Cd2Sn2Se3Te in P4/mmm (lattice parameters set to Sn2Ge2Se3Te values) was studied in DFT (LDA), where its density of states within about 0.2 eV of the Fermi level equals 0.198 states/eV per atom.
ZrHfBa2O6 in P4/mmm (-1.6% (110) biaxial strain) was studied in DFT-PBEsol, where its strain normal to the (110) plane equals 1.107 %.
ZrHfCN in Cm (+0.8% axial strain in the [100] direction) was studied in DFT (LDA), where its density of states within about 0.4 eV of the Fermi level equals 0.233 states/eV per atom, its energy relative to the unstrained cell equals 0.941 meV/atom and its uniaxial stress, positive in tension equals 3.470 GPa.
MgGeO2 in P4mm was studied in HSE06@PBE, where its computed smallest direct gap equals 2.494 eV.
Nb2Hf2CN3 in R-3m was studied in DFT-PBEsol, where its formation energy equals -1.38 eV/atom.
Experiment gives PtNi3 (Pm-3m) a saturation moment per atom of 0.38 μB (Cu3Au type (L1_2), ordered, annealed, ordered; extrapolated to 0 K). L12 PtNi3 in Pm-3m was studied in DFT-PBE, where its magnetic moment equals 0.61 μB/atom.
AgLiClBr in P4/mmm (-1.2% (100) biaxial strain) was studied in PBE+D3, where its volume equals 21.0 Å³/atom.
Al2Mo3Nb3 in R32 was studied in revPBE, where its density of states within about 0.2 eV of the Fermi level equals 0.998 states/eV per atom.
Cd2MgO3 in P-3m1 (-2% (0001) biaxial strain) was studied in DFT-PBE, where its lowest optical phonon at the zone centre (negative if imaginary) equals 89.88 cm⁻¹.
Within PET-OMat-S (machine-learned potential), Zn6AuNi5 in Pmmm is found to have a shear modulus (Hill average) of 55.78 GPa and a Young's modulus (Hill average) of 147.9 GPa.
Within DFT-r2SCAN, ZrPtNi2Si4 in Pm is found to have a shortest distance from Si to its first shell of neighbours of 2.250 Å and a longest distance from Si to its first shell of neighbours of 2.865 Å.
Zn2Sc2S5 in P-3m1 was studied in vdW-DF-C09, where its formation energy equals -1.62 eV/atom.
In experiments on RbF (Fm-3m), the density is 3.843 g/cm³ (rock salt, 300 K, X-ray density) and a = 5.652 Å (cubic NaCl). rock-salt RbF was studied in DFT-PBEsol, where its density equals 3.932 g/cm³, its mean distance to the nearest neighbour equals 2.805 Å, its lattice constant a equals 5.609 Å and its mean distance from the Rb site to its 6 nearest neighbours equals 2.805 Å.
Within PBE+U, FeLi2S2O8 in P21/c is found to have a magnetic moment of 0.00 μB/atom.
Al2SeS in P-6m2 (at 1 gigapascals) was studied in GW (G0W0 from PBE), where its computed band gap equals 2.05 eV.
Within GFN1-xTB (tight binding), MoTi5N6 in C2/m (-1.2% axial strain in the [001] direction) is found to have a volume of 9.1 Å³/atom.
Measurements on Al (Fm-3m) find a volume of 16.60 Å³/atom (diffraction). dhcp Al (P63/mmc symmetry prior to optimization) was studied in DFT-PBEsol, where its volume equals 16.2 Å³/atom.
Within GFN1-xTB (tight binding), Sn5Ge11 in Pmm2 (+0.75% (010) biaxial strain) is found to have an energy relative to the unstrained cell of 1.023 meV/atom and a mean in-plane stress, positive in tension of 0.775 GPa.
Within DFT-r2SCAN, a nanosheet of WS2 is found to have an electron affinity of 4.03 eV.
Within DFT-PBE, MgCuAl2 in Cmcm (+2.25% shear strain between [100] and [010]) is found to have a mean distance to the nearest neighbour of 2.547 Å, a shortest distance from Al to its first shell of neighbours of 2.513 Å and a longest distance from Al to its first shell of neighbours of 3.161 Å.
Zn3HgS4 in Pm (+1% (010) biaxial strain) was studied in DFT (LDA), where its computed band gap equals 0.84 eV.
Within PBE+U, Co2CaC2O7 in R32 is found to have a volume of 14.9 Å³/atom.
Within DFT-PBEsol, Pd6GeSi2 in P-6 ((0001) in-plane biaxial strain of +3%, no out-of-plane cell relaxation) (remark: doubtful: the k-mesh, or the interpolation on it, may be too coarse) is found to have a density of states within about 0.2 eV of the Fermi level of 0.232 states/eV per atom.
In the lab, unstrained BeO (P63mc) shows a static permittivity of 6.7 (ceramic). Within DFT-PBEsol, BeO in P42/mnm (+2% biaxial strain in the (001) plane, other dimensions held) is found to have a static dielectric constant of 7.3.